First-principles data

Cd2STe (space group R3m) by LAK -> theoretical smallest direct gap 0.670 eV
Na<sub>4</sub>SnO<sub>4</sub> (sodium orthostannate) (space group P-1, no. 2) by mBJ -> theoretical smallest direct gap 4.911 eV
ordered Ga<sub>0.625</sub>Al<sub>0.375</sub>P<sub>0.5</sub>As<sub>0.5</sub> (space group R3m, no. 160), +2% isotropic strain within the (10-10) plane by PBEsol -> theoretical smallest direct gap 0.672 eV
SiC (silicon carbide) (space group P3m1, no. 156), +2.4% biaxial strain parallel to (10-10), zero out-of-plane strain by GW (G0W0 from PBEsol) -> theoretical smallest direct gap 3.719 eV [experiment: unstrained SiC (cubic, F-43m): smallest direct gap = 6.0 eV (300 K)]
In6AlP5As2 (space group R3m) by PBE -> theoretical smallest direct gap 0.406 eV
ordered Mg<sub>0.5</sub>Cd<sub>0.5</sub>PbO<sub>2</sub> (space group Pm, no. 6) by r2SCAN -> theoretical smallest direct gap 2.482 eV
Ga<sub>5</sub>AlN<sub>6</sub> (space group P3m1, no. 156), -1.2% isotropic strain within the (10-10) plane by HSE06@PBE -> theoretical smallest direct gap 3.309 eV
HfSSe (space group P3m1, no. 156) by r2SCAN -> theoretical smallest direct gap 1.925 eV
CuAu-ordered AlInAs2 (space group P-4m2), +0.8% uniaxial strain along [110] by PBEsol -> theoretical smallest direct gap 0.604 eV
zinc-blende AlP (space group F-43m), -1% biaxial strain in the (001) plane by PBEsol -> theoretical smallest direct gap 3.179 eV [experiment: unstrained AlP (F-43m): smallest direct gap = 3.6 eV (298 K, at zone centre)]
ordered Hf<sub>0.5</sub>Zr<sub>0.5</sub>O<sub>2</sub> (space group Cmmm, no. 65), +3% isotropic strain within the (001) plane by PBE0@PBE -> theoretical smallest direct gap 6.162 eV
YAlInN<sub>3</sub> (space group P3m1, no. 156) by r2SCAN -> theoretical smallest direct gap 2.399 eV
ordered WSe<sub>0.25</sub>Te<sub>1.75</sub> (space group P3m1, no. 156) by HSEsol -> theoretical smallest direct gap 0.994 eV
wurtzite ZnSe (space group P63mc), -0.75% biaxial strain in the (0001) plane by HSE06@PBE -> theoretical smallest direct gap 2.418 eV [experiment: unstrained ZnSe (wurtzite, P63mc): band gap = 2.83 eV]
HfNiSi (space group F-43m, no. 216), at p = 4 GPa by GW (G0W0 from PBE) -> theoretical smallest direct gap 1.855 eV
α-Si3N4 (space group P31c) by HSE06@PBE -> theoretical smallest direct gap 6.197 eV [experiment: optical gap = 5.6 eV (powder, diffuse reflectance edge)]
InAlO<sub>3</sub> (space group R3c, no. 161) by PBE -> theoretical smallest direct gap 2.342 eV
ordered WS<sub>1.5</sub>Te<sub>0.5</sub> (space group P3m1, no. 156), -1% uniaxial deformation along [1-100] by rev-vdW-DF2 -> theoretical smallest direct gap 1.084 eV
2H-tungsten diselenide, -1.2% uniaxial deformation along [0001] by PBE+D3(BJ) -> theoretical smallest direct gap 1.534 eV [experiment: unstrained WSe2 (P63/mmc): smallest direct gap = 1.69 eV (0 K, reflectance of the A exciton)]
Hf2S3Se (space group P3m1), at 4 GPa by LDA (remark: doubtful: the gap is so narrow that the bands may be crossed or inverted) -> theoretical smallest direct gap 1.154 eV
Cd<sub>3</sub>Zn<sub>3</sub>TeS<sub>2</sub>Se<sub>3</sub> (space group P31m, no. 157) by HSE06@PBE -> theoretical smallest direct gap 1.688 eV
ordered Si<sub>0.5</sub>Sn<sub>0.25</sub>Ge<sub>0.25</sub> (space group P31m, no. 157) by PBEsol -> theoretical smallest direct gap 0.305 eV
ordered Al<sub>0.125</sub>In<sub>0.125</sub>Ga<sub>0.75</sub>As (space group I-42m, no. 121) by HSE06@PBE -> theoretical smallest direct gap 1.450 eV
Mg2CdPAs (space group P3m1), +1.2% biaxial strain in the (0001) plane by PBE0@PBE -> theoretical smallest direct gap 1.616 eV
GeSi7 (space group I-42m) by GW (G0W0 from PBE) -> theoretical smallest direct gap 1.185 eV
ZrOSe (space group F-43m, no. 216), keeping the ZrOS lattice by PBEsol -> theoretical smallest direct gap 1.473 eV
K2SbNbO6 (space group P4/mmm), at 20 GPa by PBEsol -> theoretical smallest direct gap 2.399 eV
cubic barium zirconate (space group Pm-3m, no. 221), +1.5% isotropic strain within the (001) plane by HSE06 -> theoretical smallest direct gap 4.758 eV [experiment: unstrained BaZrO3 (cubic perovskite, Pm-3m): smallest direct gap = 4.86 eV (UV-visible transmittance)]
quartz (silica) (space group P3<sub>2</sub>21, no. 154), -1% isotropic strain within the (0001) plane by LDA -> theoretical smallest direct gap 5.936 eV [experiment: unstrained SiO2 (P42/mnm): optical gap = 8.75 eV (single crystal, 290 K, optical absorption threshold)]
InGa2P3 (space group I-4m2), +6.75% shear strain between [100] and [001] by GLLB-SC -> theoretical smallest direct gap 1.780 eV
Cs2PdCl4 (space group P4/mmm) by HSE06 -> theoretical smallest direct gap 3.189 eV
Pb2SSe, sheet by HSE06@PBE -> theoretical smallest direct gap 1.865 eV